{"compound": "In2Ga3As5", "space_group": "Imm2", "method": "r²SCAN", "longest As–X distance (X = first-shell neighbor) [Å]": 2.637}
{"compound": "MgNi2O3", "space_group": "#12", "method": "HSE", "density [g/cm^3]": 5.708, "average distance from each atom to its closest neighbor [Å]": 2.091, "unit-cell parameter a [Å]": 5.139, "length of lattice vector b [Å]": 8.902, "lattice parameter c [Å]": 5.120, "lattice parameter β (conventional cell) [deg]": 109.6}
{"compound": "Mn6CAs2", "space_group": "#162", "system": "at 10 GPa", "method": "TASK", "average DOS within approximately ±0.2 eV of the Fermi level [states/eV per atom]": 0.635, "near-E_F spin polarization [%]": -19.05, "largest local magnetic moment (spin contribution) [μB]": 2.930}
{"compound": "Ag4Ge2S4TeSe", "space_group": "#8", "system": "-1% biaxial strain in the (001) plane", "method": "GGA-PBEsol", "mean atomic volume [Å³ per atom]": 23.3}
{"compound": "Hf4Zr2FeAs2", "space_group": "#38", "system": "-1% uniaxial strain along [010]", "method": "r²SCAN+SOC", "average DOS within approximately ±0.2 eV of the Fermi level [states/eV per atom]": 0.800}
{"compound": "Ca3NbAu4", "space_group": "#123", "method": "HISS", "mean atomic volume [Å³ per atom]": 22.1}
{"compound": "ordered CdS0.8Se0.2", "space_group": "#160", "system": "+0.5% biaxial strain in the (0001) plane", "method": "Stillinger-Weber (force field)", "ΔE vs. the undeformed cell [meV per atom]": 0.552, "mean in-plane stress σ_∥ (positive = tensile) [GPa]": 0.675}
{"compound": "Hf2S3", "space_group": "#12", "method": "mBEEF", "mean atomic volume [Å³ per atom]": 19.5}
{"compound": "Ta5TiGa2C2", "space_group": "#38", "method": "MACE-MPA-0 (machine-learned potential)", "incompressibility [GPa]": 206}
{"compound": "Hg3S2Se", "space_group": "#160", "method": "GGA-PBEsol", "incompressibility [GPa]": 57}
{"compound": "PdAg4Zn4", "space_group": "#139", "method": "GGA-PBEsol", "mean atomic volume [Å³ per atom]": 15.1}
{"compound": "ordered GaP0.25As0.75", "space_group": "#38", "method": "HSE", "theoretical bandgap energy [eV]": 1.42, "observed": "GaP0.25As0.75 (alloy, F-43m): band gap = 1.72 eV (film, photoluminescence)"}
{"compound": "RbAlP", "space_group": "#12", "system": "+1.6% uniaxial strain along [010]", "method": "TASK", "orientationally averaged effective hole mass (harmonic average) [mₑ]": 0.547}
{"compound": "GeMg3O4", "space_group": "R-3m", "method": "MS-PBEl", "remark": "doubtful: it includes the strain energy of another functional's geometry", "heat of formation [eV/atom]": -2.10}
{"compound": "LaScWO6", "space_group": "#149", "method": "GAM", "m_e* [mₑ]": 3.39}
{"compound": "Ca3SiO", "space_group": "Pm-3m", "method": "HSEsol", "theoretical bandgap energy [eV]": 0.43, "observed": "Ca3SiO (Pnma): band gap = 0.87 eV (powder, diffuse reflectance)"}
{"compound": "Pt2BiN3", "space_group": "P21", "method": "PET-MAD-S 1.6 (machine-learned potential)", "heat of formation [eV/atom]": 0.64}
{"compound": "MgTi2Pt4Zn", "space_group": "R-3m", "method": "MS-PBEl", "remark": "doubtful: it includes the strain energy of another functional's geometry", "heat of formation [eV/atom]": -0.86}
{"compound": "ZnAs2F12", "space_group": "#2", "method": "PET-MAD-S 1.6+D3(BJ) (machine-learned potential)", "heat of formation [eV/atom]": -2.36}
{"compound": "BaSr3Zr4O12", "space_group": "#111", "system": "-0.5% biaxial strain in the (001) plane", "method": "r²SCAN", "unit-cell parameter a [Å]": 5.790, "lattice parameter c [Å]": 8.411, "density [g/cm^3]": 5.637, "average distance from each atom to its closest neighbor [Å]": 2.205, "d_min(Zr–first shell) [Å]": 2.086, "longest Zr–X distance (X = first-shell neighbor) [Å]": 2.119}
{"compound": "Au3Cd2AsO6", "space_group": "#12", "method": "r²SCAN", "density [g/cm^3]": 9.695, "average distance from each atom to its closest neighbor [Å]": 1.981, "unit-cell parameter a [Å]": 5.648, "length of lattice vector b [Å]": 9.852, "lattice parameter c [Å]": 6.400, "lattice parameter β (conventional cell) [deg]": 108.4}
{"compound": "AlB2N3", "space_group": "#176", "method": "vdW-DF3-opt2", "m_e* [mₑ]": 0.40}
{"compound": "Zn2Hg2STe3", "space_group": "#160", "method": "Stillinger-Weber (force field)", "remark": "without LO-TO splitting", "ω_max(Γ) [cm⁻¹]": 392}
{"compound": "MnNiV2O7", "space_group": "#5", "system": "-1.5% uniaxial strain along [001]", "method": "GGA-PBEsol", "remark": "not the ground state", "net magnetic moment μ [μ_B/atom]": 0.63}